Calculated properties

Zr2CAs (space group P63/mmc) was studied in DFT (r2SCAN), where its volume equals 16.5 Å³/atom.
Within r2SCAN+rVV10, Cu2S (space group P43212) is found to have a bulk modulus of 108 GPa.
Cl (space group Cmce) was studied in rev-vdW-DF2, where its volume equals 25.8 Å³/atom. In experiments on Cl (Cmce), the volume is 29.12 Å³/atom (160 K, diffraction).
CdInPS (space group Pmn2₁) was studied in DFT (r2SCAN), where its density equals 4.71 g/cm³, its energy above competing phases equals 13 meV/atom and its cohesive energy equals 3.03 eV/atom.
Within r2SCAN+rVV10, LiNb₂Se₄ (space group P3̄m1) is found to have an energy of formation of -1.15 eV/atom.
Within r2SCAN+rVV10, Bi₃SiTh₄ (space group P2/c) is found to have an energy of formation of -0.79 eV/atom.
CoISe (space group Pmmn) was studied in hybrid DFT (HSE06), where its calculated band gap equals 0.39 eV.
InNTi₂ MAX phase (spin-orbit: if heavy) was studied in DFT (r2SCAN), where its resistivity at 300 K of a square wire 8 nm wide in r2SCAN, with any correction for spin-orbit coupling equals 54.0 μΩ cm and its product of density and phonon-limited resistivity at 300 K equals 220.1 μΩ cm g/cm³.
Within DFT (r2SCAN), CaB2C6 (space group Fmm2) is found to have a lattice thermal conductivity in its best direction at 300 K by the Boltzmann equation in r2SCAN of 83.43 W/(m K).
Within DFT (r2SCAN), Ba₄Nb₂₅O₄₀ (space group P2/m) is found to have a shear modulus of 87 GPa and a Young's modulus of 226 GPa.
Mo₂NbO₆ (space group P4₂/mnm) was studied in DFT (r2SCAN), where its net moment equals 0.00 μB/atom.
Within r2SCANh, CaIn2O4 (space group P21/c) is found to have a volume of 13.8 Å³/atom.
Within DD-r2SCANH, CrMg₃N₄ (space group Pmn2₁) is found to have an excess of the least direct gap over the band gap by DD-r2SCANH of 0.15 eV.
ordered Hg₀.₂₅Zn₀.₇₅Te (space group I4̄2m) (temperature: 300) was studied in DFT (r2SCAN), where its lattice thermal conductivity along c at 300 K by the Boltzmann equation in r2SCAN equals 2.64 W/(m K).
AgZn2AlS4 (space group I-4) was studied in hybrid DFT (HSE06), where its calculated band gap equals 2.96 eV.
Within r2SCAN+rVV10, (H3O)2TiF6 (space group P321) is found to have a density of 2.43 g/cm³, an energy above competing phases of 14 meV/atom and a cohesive energy of 4.11 eV/atom.
Bi₃Mg₄Rb (space group P4/mmm) was studied in DFT (r2SCAN), where its net moment equals 0.00 μB/atom.
Within DFT (r2SCAN), Bi₄H₂OSr₈ (space group I4/mmm) is found to have an energy of formation of -1.33 eV/atom.
Within DFT-PBEsol, LaNbSi₃ (space group P6₃/mmc) is found to have a volume of 19.0 Å³/atom.
Within hybrid DFT (HSE06), IrO₄Ta (space group I4₁md) is found to have a volume of 11.3 Å³/atom.
Within DFT (r2SCAN), K3TbF6 (space group P21/c) is found to have a volume of 18.6 Å³/atom.
Within DFT (r2SCAN), the Ca₃MoO₆ (113̄) surface (space group P2₁/c) is found to have a surface energy of 1.06 J/m2.
Within r2SCAN+rVV10, RbUO3 (space group Pm-3m) is found to have a volume of 16.1 Å³/atom. In experiments on it, the volume is 16.15 Å³/atom (diffraction).
CuPt₂ (space group P3̄m1) was studied in DFT (r2SCAN), where its volume equals 14.2 Å³/atom.
Within DFT (r2SCAN), Mn5Ga (space group Cmmm) is found to have a density of 6.51 g/cm³, an energy above competing phases of 16 meV/atom, a cohesive energy of 3.26 eV/atom and a states at Fermi level of 0.51 per eV per atom.
Within DFT (r2SCAN), CdGe₂MgP₄ (space group I4̄) is found to have a lattice thermal conductivity in its best direction at 300 K by the Boltzmann equation in r2SCAN of 13.88 W/(m K).
Within DFT (r2SCAN), ErTaO4 (space group C2/c) (remark: 4f moments left out) is found to have a net moment of 0.00 μB/atom.
C₂SSc₄ (space group Cmcm) was studied in DFT (r2SCAN), where its bulk modulus equals 120 GPa.
SbZr₂ (space group I4/mmm) was studied in DFT (r2SCAN), where its volume equals 22.7 Å³/atom.
the AlMn₃Nb₂ (112̄0) surface (space group P6₃/mmc) was studied in DFT (r2SCAN), where its work function equals 3.94 eV.
Within Meep, on r2SCAN, Al₇C₃N₃ (space group P6₃mc) is found to have a contrast of the mask's dense lines of 99.5 % and a mask's difference in best focus between two pitches of 13.6 nm.
BiNb₃ (space group Pm3̄n) was studied in r2SCAN+rVV10, where its bulk modulus equals 173 GPa.